First-principles data

compound; space group; functional; remark; result; measured
CsLaGeSe₄; P2₁, no. 4; r2SCAN+rVV10 shifted to the HSE06 gap; -; "RI (long-wavelength limit) 2.35; high-frequency dielectric constant 5.51; n(589 nm) 2.51; long-wavelength Δn 0.104; birefringence value (Δn) at λ = 589 nm 0.150; threshold energy for direct absorption of 1 per micrometer 2.82 eV"; -
C₁₅H₁₀BrClO₂S; P-1, no. 2; r2SCAN+rVV10; -; "electric field gradient Vzz at S -19.7 ×10²¹ V/m²; η of the EFG at S 0.16; absolute value of eQV_zz/h at the sulfur nucleus 33.1 MHz; highest NQR transition frequency for S 16.6 MHz; electric field gradient Vzz at Br 74.2 ×10²¹ V/m²; η of the EFG at Br 0.08"; -
NiC₈H₁₂S₄; P-1, no. 2; r2SCAN+rVV10; -; volume per atom 10.8 Å³/atom; volume = 11.49 Å³/atom (293 K, diffraction)
La₂MgIr₃Sb₄; P-4m2, no. 115; r2SCAN; -; "imaginary dielectric function ε2 (interband only) at 0.5 eV 38; imaginary dielectric function ε2 (interband only) at 0.75 eV 23; imaginary dielectric function ε2 (interband only) at 1 eV 22; imaginary dielectric function ε2 (interband only) at 1.25 eV 16; imaginary dielectric function ε2 (interband only) at 1.5 eV 13; imaginary dielectric function ε2 (interband only) at 2 eV 13"; -
ordered Ba₀.₅Sr₀.₅In; Pmm2, no. 25; r2SCAN; -; "absolute value of eQV_zz/h at the strontium nucleus 12.2 MHz; highest NQR transition frequency for Sr 2.02 MHz"; -
AuCrTe₄; P2/m, no. 10; r2SCAN+rVV10; -; "mean atoms-in-molecules (AIM) charge on Au -0.26 e; mean atoms-in-molecules (AIM) charge on Cr 0.98 e; mean atoms-in-molecules (AIM) charge on Te -0.18 e"; -
NaPtO(SO₄); C2/c, no. 15; r2SCAN; -; "distance to the convex hull 73 meV atom⁻¹; cohesive energy 4.30 eV/atom; ρ_calc 5.15 g/cm^3; cohesive energy per atom with spin-orbit coupling (SOC) 4.23 eV/atom"; -
Bi₂Cu₂InO₄Te₂; I4/mmm, no. 139; r2SCAN+rVV10; -; "lightness in the CIE L*a*b* color space 57; a* -1; CIELAB b* (+ yellow, − blue) -9; C*ab 9"; -
La₃NSe₃; Pnma, no. 62; r2SCAN+rVV10; -; "shortest La–N distance 2.32 Å; shortest La–Se distance 2.99 Å"; -
ordered SrCu₂Sn₀.₅Ge₁.₅; P-4m2, no. 115; r2SCAN; -; "lightness in the CIE L*a*b* color space 75; a* 7; CIELAB b* (+ yellow, − blue) 21; C*ab 22"; -
Pr₄NS₃Cl₃; P6₃mc, no. 186; HSE06; 4f levels left out; calculated band gap 4.00 eV; -
RbTlSbF₅; Cmcm, no. 63; r2SCAN; -; "mh* along b 3.0 m0; hole effective mass along c 5.1 m0; hole effective mass along [100] 5.6 m0"; -
KCuMgSe2; P2/c; r2SCAN+rVV10; -; "distance to the convex hull 48 meV atom⁻¹; cohesive energy 3.50 eV/atom; ρ_calc 3.75 g/cm^3"; -
WAl₁₄; P4₂/mnm, no. 136; r2SCAN; -; "n(W 5d) per atom summed over filled states 5.5; barycentre of the filled part of the W 5d band referenced to the Fermi energy -2.61 eV; n(Al 3p) per atom summed over filled states 2.1; barycentre of the filled part of the Al 3p band referenced to the Fermi energy -4.48 eV"; -
Sm3NiGaS7; P63; r2SCAN; -; formation energy -1.78 eV/atom; -
ScMgAl4; F-43m; r2SCAN; -; DOS at EF 0.56 per eV per atom; -
Ti₄GaSbN₂; P-6m2, no. 187; r2SCAN; -; "intraband plasma frequency 4.05 eV; √⟨v_F²⟩ 3.32 ×10⁵ m/s; resistivity–mean free path product (ρλ) 11.2 ×10⁻¹⁶ Ω m²; smallest principal plasma frequency 2.05 eV; highest plasma frequency ωp in any direction 4.75 eV; best-axis ρλ 8.27 ×10⁻¹⁶ Ω m²"; -
BaCr₂O₄; Pmmn, no. 59; r2SCAN+U; -; compression modulus 129 GPa; -
Y2B5; C2/c; r2SCAN; -; "B–B nearest-neighbor distance 1.64 Å; shortest Y–B distance 2.59 Å"; -
Ba3Fe3O8; Amm2; HSE06; -; "size of the largest magnetic moment inside any iron atomic sphere 3.91 Bohr magnetons; size of the largest magnetic moment inside any oxygen atomic sphere 0.23 Bohr magnetons"; -
V₃O₅F₃; Cc, no. 9; r2SCAN+U shifted to the HSE06 gap; -; "calculated E_onset − Eg 0.22 eV; threshold energy for direct absorption of 10 per micrometer 2.67 eV; direct absorption coefficient at 589 nm 0.00 per μm; ideal PCE at 0.5 μm absorber thickness (direct transitions only) 13.7 %"; -
Rb₂CaMnBr₆; R-3, no. 148; r2SCAN+U+rVV10; -; "distance to the convex hull 21 meV atom⁻¹; ρ_calc 3.83 g/cm^3"; -
AcGaWO₆; P312, no. 149; r2SCAN shifted to the HSE06 gap; -; "threshold energy for direct absorption of 1 per micrometer 4.49 eV; calculated E_onset − Eg 0.36 eV; threshold energy for direct absorption of 10 per micrometer 5.06 eV; direct absorption coefficient at 589 nm 0.00 per μm; ideal PCE at 0.5 μm absorber thickness (direct transitions only) 0.0 %"; -
BiMg₂HfO₆; R3, no. 146; r2SCAN shifted to the HSE06 gap; -; "RI (long-wavelength limit) 2.20; high-frequency dielectric constant 4.86; n(589 nm) 2.40; long-wavelength Δn 0.098; birefringence value (Δn) at λ = 589 nm 0.133; threshold energy for direct absorption of 1 per micrometer 2.51 eV"; -